DFT results

crystal  symmetry  system  functional  volume [Å³ per atom]  lab value
Ge3SSe2  P-3m1  -  DFT-PBEsol  20.7  -
Ni5Al3  Cmmm  -1% biaxial strain in the (001) plane  EAM (force field)  11.1  -
cubic hafnia  -  -  DFT-PBE  11.0  volume = 11.15 Å³/atom (diffraction)
Ga3Al3N4Sb2  P3m1  at 8 GPa  rev-vdW-DF2  14.3  -
Ni3O4  Fd-3m  -  PBE+U  9.5  -
C54 titanium disilicide  Fddd  at 16 GPa  DFT-PBE  13.0  TiSi2 (Fddd) at ambient pressure: volume = 14.14 Å³/atom (diffraction)
ErPrCo17  R3m  -  DFT-PBE  12.8  -
PrPtSn  P-62m  -  PET-OMat-S (machine-learned potential)  23.7  -
In2CO  P-6m2  -  DFT-PBEsol  15.3  -
B1 scandium phosphide  -  -  r2SCAN+SOC  18.8  volume = 18.74 Å³/atom (diffraction)
RbLaSn2O6  I-42m  -  MACE-MPA-0 (machine-learned potential)  13.9  -
silver plumbite  C2/c  -  SevenNet-0 (machine-learned potential)  19.0  volume = 17.34 Å³/atom (diffraction)
cobalt(II) chloride  C2/m  -  r2SCAN+rVV10  20.5  CoCl2 (R-3m): volume = 21.09 Å³/atom (diffraction)
Ca2Co3Sb4  I4/mmm  -  DFT-PBE  21.4  -
ordered Ga0.5Al0.5P  P-4m2  -  DFT-PBE  20.9  -
CoNi  P4/mmm  +0.75% isotropic strain within the (001) plane  EAM (force field)  11.4  -